Computed values

RuCoSi4 (R-3m, no. 166), at 10 gigapascals / PET-OMAD-S (machine-learned potential) / average volume per atom: 12.9 Å3/atom
ScSb3STe5 (R3m, no. 160) / PBE+D3(BJ) / average volume per atom: 29.1 Å3/atom
Y3ReO8 (Cmcm, no. 63) / GGA-PBEsol / average volume per atom: 12.1 Å3/atom [observed: Y3ReO8 (P21/c): volume 12.09 Å³/atom (diffraction)]
fluorite-type CoSi2, +0.75% (001) biaxial strain / GGA-PBE / average volume per atom: 12.9 Å3/atom [observed: unstrained CoSi2 (Fm-3m): volume 12.87 Å³/atom (diffraction)]
Li4GeCO6 (C2, no. 5) / r²SCAN / average volume per atom: 9.8 Å3/atom
ordered In0.6Al0.4As (Cm, no. 8), -1.5% (001) biaxial strain / SevenNet-0 (machine-learned potential) / average volume per atom: 26.6 Å3/atom
AlB2-type HfB2 / GGA-PBEsol / average volume per atom: 9.8 Å3/atom [observed: volume 9.90 Å³/atom (diffraction)]
ZnAl2 (P-3m1, no. 164) / GGA-PBEsol (remark: doubtful: the k-mesh, or the interpolation on it, may be too coarse) / average volume per atom: 15.6 Å3/atom